At the DFT-PBEsol level, CeLuGa2O6 in R32, no. 155 shows a cell volume per atom of 11.2 Å3/atom.
According to DFT-PBEsol, YLu7C3N in Cm, no. 8 has a cell volume per atom of 19.6 Å3/atom.
According to PET-MAD-S 1.6 (machine-learned potential), Li2RaGeTe4 in I-42m has a cell volume per atom of 34.0 Å3/atom.
According to DFT-PBEsol, CaAu2GeS4 in I222, no. 23 has a cell volume per atom of 22.7 Å3/atom.
According to DFT-r2SCAN, Ti4CuSi4 in C2/m, no. 12 has a cell volume per atom of 14.5 Å3/atom.
At the DFT-PBEsol level, monoclinic AlNbO4 shows a cell volume per atom of 11.7 Å3/atom.
At the DFT-r2SCAN level, Y6Ga6SeS2 in C2/m, no. 12 shows a cell volume per atom of 21.5 Å3/atom.
At the r2SCAN+D3(BJ) level, Ca2RuAlO6 in Fm-3m (remark: not the ground state) shows a cell volume per atom of 10.8 Å3/atom.
At the DFT-PBEsol level, V5MoFe4 in P4/mmm, no. 123 shows a cell volume per atom of 12.0 Å3/atom.
According to rVV10, Sb4S3Te3 in P2/m, no. 10 has a cell volume per atom of 29.7 Å3/atom.
Experiment gives Sr2RuH6 (Fm-3m) a volume of 12.19 Å³/atom (diffraction). At the DFT-r2SCAN level, Sr2RuH6 in Fm-3m, no. 225 shows a cell volume per atom of 12.2 Å3/atom.
At the r2SCAN+rVV10 level, Sr3CoC3N3 in P6_3/m, no. 176 shows a cell volume per atom of 17.4 Å3/atom.
At the DFT-r2SCAN level, Cu3BiSe4 in Pmm2, no. 25 shows a cell volume per atom of 23.4 Å3/atom.
According to PET-OMat-S (machine-learned potential), Ru4Al3Ge3 in Cmmm, no. 65 has a cell volume per atom of 14.2 Å3/atom.
According to PET-OMAD-S (machine-learned potential), BaSrGeAs2 in P2_1, no. 4 has a cell volume per atom of 28.8 Å3/atom.
According to rVV10, Y2O2BrI in P4mm, no. 99 has a cell volume per atom of 22.5 Å3/atom.
At the DFT-PBEsol level, Ca4Co4SiGeN2 in C2/m, no. 12 shows a cell volume per atom of 16.4 Å3/atom.
According to DFT-PBEsol, Mg5La6Ag in Cmmm, no. 65 has a cell volume per atom of 29.2 Å3/atom.
According to DFT-r2SCAN, Li14MnCuO9 in P3 has a cell volume per atom of 9.1 Å3/atom.
According to PET-MAD-S 1.6 (machine-learned potential), Sc8Te7Se5 in Pm has a cell volume per atom of 24.7 Å3/atom.
At the DFT-r2SCAN level, Sr2RhAgN in P4/mmm shows a cell volume per atom of 22.2 Å3/atom.
At the MACE-MPA-0+D3(BJ) (machine-learned potential) level, Ga3BN4 in P-43m, no. 215 shows a cell volume per atom of 9.7 Å3/atom.
According to DFT-r2SCAN, LiBSe2 in I-42d, no. 122 has a cell volume per atom of 17.8 Å3/atom.
At the SevenNet-l3i5 (machine-learned potential) level, fergusonite LuNbO4 in C2/c, no. 15 shows a cell volume per atom of 12.1 Å3/atom.
According to DFT-r2SCAN, Pd4Ni4Pt in I4/mmm, no. 139 has a cell volume per atom of 13.2 Å3/atom.
According to DFT-r2SCAN, Zr4Pt4Si3Ge in Pm, no. 6 has a cell volume per atom of 16.6 Å3/atom.
At the DFT-r2SCAN level, InAlAsSb in Pmn21 shows a cell volume per atom of 28.8 Å3/atom.
According to HSE06+D3, Hf2S3Se in P-3m1, no. 164 has a cell volume per atom of 23.5 Å3/atom.
In the lab, ScN (Fm-3m) shows a volume of 11.46 Å³/atom (diffraction). At the DFT-r2SCAN level, zinc-blende ScN shows a cell volume per atom of 14.6 Å3/atom.
According to DFT-r2SCAN, Ba3In2Ge4 in C2/m has a cell volume per atom of 29.3 Å3/atom.
According to PET-OMAD-S (machine-learned potential), Cu2ZnGeS2Te2 in P1, no. 1 has a cell volume per atom of 22.0 Å3/atom.
According to DFT-HSE06, KAg2SbSe4 in I-42m, no. 121 has a cell volume per atom of 29.8 Å3/atom.